formula; symmetry; theory; remark; result; experiment
HfMo2O8; R-3; DFT-HSE06; -; calculated smallest direct gap 5.13 eV; -
olivine-type CaYGaO4; Pnma, no. 62; DFT-HSE06; -; "calculated smallest direct gap 5.38 eV; volumetric mass density 4.44 g/cm³; ΔE vs. competing phases -21 meV per atom"; -
Mg5Zn3WSi3O17; P1; DFT-HSE06; -; "calculated smallest direct gap 4.86 eV; calculated E_gap with SO coupling 4.73 eV"; -
tetragonal F2 S1 Zn2; P42/nmc, no. 137; DFT-HSE06; -; calculated smallest direct gap 3.65 eV; -
monoclinic Hf2 Pb1 S4 Se2 Sn1; P21/c, no. 14; DFT-HSE06; -; calculated smallest direct gap 1.51 eV; -
BaAl4O7; Pmn21; DFT-HSE06; -; calculated smallest direct gap 6.26 eV; -
AgCu2AsS4; I-4; DFT-HSE06; -; "calculated smallest direct gap 1.22 eV; calculated E_gap with SO coupling 1.20 eV; volumetric mass density 4.57 g/cm³; ΔE vs. competing phases 30 meV per atom"; -
ZrCl4; P21/c; DFT-HSE06; -; calculated smallest direct gap 4.58 eV; -
RbMoS2; P21/m; r²SCANh; -; "calculated smallest direct gap 1.66 eV; calculated E_gap with SO coupling 1.65 eV; volumetric mass density 4.46 g/cm³; ΔE vs. competing phases 78 meV per atom"; -
Mo2O4(AsO4)F; P-421m; HSE06+D3; -; "calculated smallest direct gap 4.48 eV; calculated E_gap with SO coupling 4.12 eV; volumetric mass density 4.88 g/cm³; ΔE vs. competing phases 61 meV per atom"; -
NiAs-type MgPo; P63/mmc; r²SCAN+rVV10; -; calculated smallest direct gap 0.99 eV; -
BaNb2O4; P63/mmc; DFT-HSE06; -; "calculated smallest direct gap 1.24 eV; calculated E_gap with SO coupling 1.25 eV"; -
monoclinic Hf1 Mo6 O24 Tl8; C2/m, no. 12; DFT-HSE06; -; "calculated smallest direct gap 4.42 eV; calculated E_gap with SO coupling 4.26 eV"; -
trigonal barium zinc oxide; P3121, no. 152; DFT-HSE06; -; "calculated smallest direct gap 3.96 eV; calculated E_gap with SO coupling 3.94 eV"; -
orthorhombic Ga2 O4 Sn1; Ama2, no. 40; DFT-HSE06; -; "calculated smallest direct gap 4.25 eV; volumetric mass density 5.05 g/cm³; ΔE vs. competing phases 51 meV per atom"; -
hexagonal N1 Na1 Sn1; P63mc, no. 186; DFT-HSE06; -; calculated smallest direct gap 2.25 eV; -
Zn4PSeSBr; I-4; DFT-HSE06; -; "calculated smallest direct gap 2.63 eV; volumetric mass density 4.44 g/cm³"; -
cubic In4 N13 P3 Si3; P-43n, no. 218; DFT-HSE06; -; "calculated smallest direct gap 3.22 eV; calculated E_gap with SO coupling 3.15 eV"; -
Bi2W2O9; Pbcn; DFT-HSE06; -; "calculated smallest direct gap 3.64 eV; calculated E_gap with SO coupling 3.51 eV"; Bi2W2O9 (aurivillius-like): band gap = 3.0 eV
monoclinic Ca3 Co1 Na1 O6; C2, no. 5; DFT-HSE06; -; calculated smallest direct gap 1.78 eV; -
NbSbO5; Cc; DFT-HSE06; -; calculated smallest direct gap 4.18 eV; -
triclinic As1 Cu1 F14 In2; P-1, no. 2; HSE06+D3; -; "calculated smallest direct gap 2.90 eV; calculated E_gap with SO coupling 2.90 eV; volumetric mass density 4.08 g/cm³; ΔE vs. competing phases 22 meV per atom"; -
orthorhombic Be1 P2 Si1; Pna21, no. 33; DFT-HSE06; -; calculated smallest direct gap 2.08 eV; -
triclinic Se4 Si2 Te3 Zr2; P-1, no. 2; DFT-HSE06; -; "calculated smallest direct gap 0.66 eV; calculated E_gap with SO coupling 0.57 eV"; -
monoclinic As3 In5 P2; C2, no. 5; DFT-HSE06; -; "calculated smallest direct gap 0.73 eV; calculated E_gap with SO coupling 0.65 eV"; As3 In5 P2 (alloy, F-43m): band gap = 0.79 eV (film, 77 K, photoluminescence)
Mg3AsN; Imma; DFT-HSE06; -; "calculated smallest direct gap 2.28 eV; calculated E_gap with SO coupling 2.20 eV"; -
orthorhombic Al3 Ca1 Hf1 O12 Sc1 Y2; Ibca, no. 73; DFT-HSE06; -; calculated smallest direct gap 6.19 eV; -
monoclinic B1 Na1 O4 Si1; Cc, no. 9; DFT-HSE06; -; calculated smallest direct gap 7.67 eV; -
CaTb2Al2GeTe8; P21/m; DFT-HSE06; 4f levels left out; "calculated smallest direct gap 1.87 eV; calculated E_gap with SO coupling 1.62 eV"; -
orthorhombic barium metatitanate; C2221, no. 20; DFT-HSE06; -; calculated smallest direct gap 3.66 eV; BaTiO3 (P4mm): smallest direct gap = 3.05 eV (298 K, optical absorption)
trigonal Ag14 Br18 Ga1 Li3; P31m, no. 157; DFT-HSE06; -; calculated smallest direct gap 2.20 eV; -
tetragonal Hg2 Se4 Si1; I-4, no. 82; DFT-HSE06; -; "calculated smallest direct gap 1.72 eV; calculated E_gap with SO coupling 1.55 eV"; -